DFT results

When bulk LaY (phase not stated) is measured, the band gap is 0 eV (a metal, no gap). When the (11-20) surface of LaY (P-6m2) (7.1 Å film) is calculated with DFT (PBE), the computed bandgap is 0.0 eV. When ordered In₀.₅Ga₀.₅P₀.₅As₀.₅ (112̄0) (R3m, rhombohedral) (thickness t = 6.2 Å) is calculated with HSE06@PBE, the computed bandgap is 1.1 eV. We ran HSE06@PBE on CsICl2 (R-3m) and found that its computed bandgap is 3.3 eV. When a film with its surfaces parallel to the (311) planes of gold (ca. 9 Å thick, outermost gold exchanged for aluminum) is calculated with DFT-LDA, the computed bandgap is 0.0 eV. When GeHf₂O₈Ti (P1, triclinic) is calculated with GW (G0W0@PBEsol), the computed bandgap is 4.9 eV. When AlIn2Ga9N12 (P31m) is calculated with DFT (PBEsol), the computed bandgap is 1.5 eV. We ran HSE06 hybrid DFT on ordered Mg₀.₅Cd₀.₅S₀.₅Te₀.₂₅Se₀.₂₅ (Pm, monoclinic) and found that its computed bandgap is 1.8 eV. In experiments on Gd (P63/mmc), the band gap is 0 eV (α, a metal, no gap). We ran RPBE on hcp gadolinium and found that its computed bandgap is 0.0 eV. We ran HSE06@PBE on KO4Br (I41/a) and found that its computed bandgap is 5.1 eV. We ran DFT (PBEsol) on L21 AlNbRu₂ (110) (thickness t = 6.6 Å) and found that its computed bandgap is 0.0 eV. As measured, MgZn3O4 (alloy, P63mc) has a band gap of 3.83 eV (film, optical absorption). When MgZn3O4 (Cm) is calculated with PBE0@PBE, the computed bandgap is 3.9 eV. When Sb2SeTe2 (alloy, R-3m) is measured, the band gap is 0.24 eV (300 K, infrared transmission). When Sb2SeTe2 (R3m) is calculated with HSE06@PBE, the computed bandgap is 0.2 eV. When ordered Sn₀.₅Si₀.₅O₂ (P2₁, monoclinic) is calculated with HSE06@PBE, the computed bandgap is 4.3 eV. We ran DFT (PBEsol) on ordered Al₀.₅InGa₀.₅O₃ (R3, rhombohedral) and found that its computed bandgap is 2.1 eV. We ran DFT-LDA on orthorhombic NiSiTi (010) (thickness t = 3.6 Å) and found that its computed bandgap is 0.0 eV. When Si2N2O (Imm2) is calculated with B3LYP, the computed bandgap is 6.5 eV. Measurements on bulk CrTe (B8_1 (NiAs type), P63/mmc) find a band gap of 0 eV (metallic, no gap). We ran DFT (PBEsol) on NiAs-type chromium monotelluride (101̄0) (thickness t = 3.5 Å) and found that its computed bandgap is 0.0 eV. We ran DFT (PBE) on the (11-20) surface of Fe2VN3 (P3m1) (4.5 Å film) (remark: doubtful) and found that its computed bandgap is 0.0 eV. In experiments on bulk PbS0.5Se0.5 (alloy, Fm-3m), the band gap is 0.33 eV (300 K). When ordered PbS₀.₅Se₀.₅ (112̄0) (P3m1, trigonal) (thickness t = 5.0 Å) is calculated with SCAN, the computed bandgap is 1.9 eV. When a two-dimensional crystal of ordered Sn₀.₅Ge₀.₅Se₀.₅Te₀.₅ (Pm, monoclinic) (2 monolayers) is calculated with DFT (PBE), the computed bandgap is 0.1 eV. Experiment gives GaInS3 (P61) a band gap of 2.73 eV (imaging spectroscopic ellipsometry). We ran WC on GaInS₃ (R3c, rhombohedral) and found that its computed bandgap is 0.2 eV. As measured, bulk CuGaS2 (I-42d) has a band gap of 2.47 eV (295 K, E0(A) transition). We ran DFT (PBEsol) on copper gallium sulfide (112̄0) (P3m1, trigonal) (thickness t = 7.5 Å) and found that its computed bandgap is 1.1 eV. When IrRu (101̄0) (P3̄m1, trigonal) (thickness t = 4.7 Å) is calculated with DFT (PBE), the computed bandgap is 0.0 eV. We ran HSE06@PBE on ordered KPbP₀.₅Sb₀.₅ (112̄0) (P3m1, trigonal) (thickness t = 8.9 Å) and found that its computed bandgap is 0.7 eV. We ran DFT (PBEsol) on ordered Sc₀.₅Al₀.₅N (112̄0) (P3m1, trigonal) (thickness t = 5.0 Å) and found that its computed bandgap is 1.8 eV. We ran DFT (PBE) on CuO₂Sn (100) (I4mm, tetragonal) (thickness t = 7.7 Å) and found that its computed bandgap is 0.0 eV. In the lab, bulk NiAl (CsCl structure, Pm-3m) shows a band gap of 0 eV (metallic, no gap). When nickel monoaluminide (112̄0) (R3̄m, rhombohedral) (thickness t = 5.5 Å) is calculated with DFT-LDA, the computed bandgap is 0.0 eV. When GeHg₂O₄ (Fddd, orthorhombic) is calculated with PBE+D3(BJ), the computed bandgap is 1.2 eV. When zirconium germanate (100) (I4̄m2, tetragonal) (thickness t = 5.8 Å) is calculated with HSE06@PBE, the computed bandgap is 4.1 eV. Experimentally, GaP (F-43m) has a band gap of 2.25 eV (p-type). When gallium phosphide (110) (thickness t = 9.6 Å) is calculated with PBE+D3, the computed bandgap is 1.0 eV. When the (100) surface of Pb3Sn2SeTe4 (I4mm) (8.9 Å film) is calculated with HSE06 hybrid DFT, the computed bandgap is 0.8 eV. We ran DFT (PBE) on a film with its surfaces parallel to the (112̄0) planes of AsPSiZn (with a thickness of about 8 Å, orientation given in the ordered crystal's own axes) and found that its computed bandgap is 0.1 eV.